Compound & Space group & Method & Result & lab value \\
\hline
Sr2NiF6 & P-3m1 & rSCAN & net spin moment 0.22 μB/atom & - \\
WRu & P4/nmm & SCAN & mean atomic volume 14.4 Å3/atom & - \\
BiO2 & C2/c & r2SCAN & mean atomic volume 14.3 Å3/atom & volume 13.98 Å³/atom (diffraction) \\
La4Au3Li & Pmm2 & r2SCAN & mean atomic volume 28.1 Å3/atom & - \\